DFT results

Formula; Symmetry; Functional; Result; expt.
CoSi2; P4/mmm; OFR2; volume 12.3 A^3/atom; CoSi2 (Fm-3m): volume 12.87 Å³/atom (diffraction)
YCaC4; Cmmm; HSE06; E_form -0.17 eV atom⁻¹; -